Calculated properties

DFT (PBE) predicts that ScTaO₄ (space group I-4m2, tetragonal) has a calculated minimum direct band gap of 2.993 eV.
r2SCANh predicts that Mg₅ZnSe₆ (space group Cmmm, orthorhombic) has a calculated minimum direct band gap of 1.883 eV.
DFT-LDA gives HfZrCl8 (space group P2) a calculated minimum direct band gap of 3.484 eV.
MS2 gives CdSSe₄ (space group Pmn2₁, orthorhombic) a calculated minimum direct band gap of 1.173 eV.
HSE06@PBE predicts that InTe (space group P-6m2, hexagonal) has a calculated minimum direct band gap of 0.723 eV. In experiments on InTe (tetragonal TlSe-type, I4/mcm), the band gap is 0.4 eV (77 K, scanning tunnelling spectroscopy).
GW (G0W0@PBE) gives wurtzite GaAs (space group P6₃mc, hexagonal) a calculated minimum direct band gap of 1.336 eV. When GaAs (sphalerite, F-43m) is measured, the band gap is 1.43 eV (at Γ).
B3LYP gives ordered Ti₀.₅Zr₀.₅O₂ (space group P-4m2, tetragonal) (at 3 GPa) a calculated minimum direct band gap of 4.289 eV. As measured, Ti0.5Zr0.5O2 (alloy, Pbcn) at ambient pressure has a band gap of 3.65 eV (diffuse reflectance at room temperature).
DFT (r2SCAN) predicts that GaAlAsSb (space group R3m) (+6.75% shear strain between [0001] and [1-100]) (remark: doubtful: the gap is so narrow that the bands may be crossed or inverted) has a calculated minimum direct band gap of 0.057 eV.
PBE0@PBE gives Ca₂AlAsO₆ (space group Fm-3m, cubic) (at 6 GPa) a calculated minimum direct band gap of 5.108 eV.
DFT (PBEsol) gives Cd₂TiSnO₆ (space group R3, rhombohedral) (+2% biaxial strain in the (0001) plane, other dimensions held) a calculated minimum direct band gap of 2.073 eV.
PBE+D3(BJ) gives zinc blende InP (+3% biaxial strain in the (001) plane, other dimensions held) a calculated minimum direct band gap of 0.151 eV. Experimentally, unstrained InP (F-43m) has a band gap of 1.34 eV (298 K).
hybrid DFT (HSE06) gives HfSnO₄ (space group Cmmm, orthorhombic) a calculated minimum direct band gap of 3.836 eV.
SCAN gives BaCO₃ (space group P6₃/mmc, hexagonal) a calculated minimum direct band gap of 4.721 eV.
SCAN gives Zn₃InAlO₆ (space group R3m, rhombohedral) a calculated minimum direct band gap of 0.966 eV.
HSE06@PBE predicts that InGa2AlO6 (space group R3) (-1.5% uniaxial strain along [1-100]) has a calculated minimum direct band gap of 4.182 eV.
GLLB-SC predicts that ordered LiTa₀.₅Nb₀.₅O₃ (space group R3, rhombohedral) (+3% uniaxial strain along [0001]) has a calculated minimum direct band gap of 6.010 eV.
HSE03 predicts that spinel ZnIn₂O₄ (space group Fd-3m, cubic) has a calculated minimum direct band gap of 2.736 eV.
GW (G0W0@PBE) gives cubic SrTiO3 (space group Pm-3m) (+1% uniaxial strain along [001]) a calculated minimum direct band gap of 3.527 eV. In experiments on unstrained SrTiO3 (Pm-3m), the smallest direct gap is 3.85 eV (spectroscopic ellipsometry at room temperature).
DFT-LDA gives rutile (TiO₂) (-1% biaxial strain in the (001) plane) a calculated minimum direct band gap of 1.807 eV. In the lab, unstrained TiO2 (rutile, P42/mnm) shows a smallest direct gap of 3.2 eV.
r2SCAN0 predicts that CdHg4S5 (space group R3m) has a calculated minimum direct band gap of 1.529 eV.
DFT (r2SCAN) gives NaLaHf2O6 (space group Fm-3m) a calculated minimum direct band gap of 3.368 eV.
DFT (PBE) predicts that rhombohedral double perovskite Ba₂BiTaO₆ (+3% biaxial strain in the (10-10) plane, other dimensions held) has a calculated minimum direct band gap of 2.582 eV. Experimentally, Ba2BiTaO6 (R-3) has a band gap of 3.2 eV (film, 40 nm, optical absorption).
GW (G0W0@PBE) gives wurtzite GaP (space group P63mc) (+0.75% biaxial strain in the (0001) plane) a calculated minimum direct band gap of 1.993 eV. Experimentally, GaP (P63mc) has a band gap of 2.19 eV (nanostructure, film, 10 K, photoluminescence excitation).
DFT (PBEsol) predicts that MgZnO2 (space group C2) (+1.5% uniaxial strain along [010], other dimensions held) has a calculated minimum direct band gap of 1.774 eV. In experiments on MgZnO2 (alloy, P63mc), the band gap is 4.5 eV (film).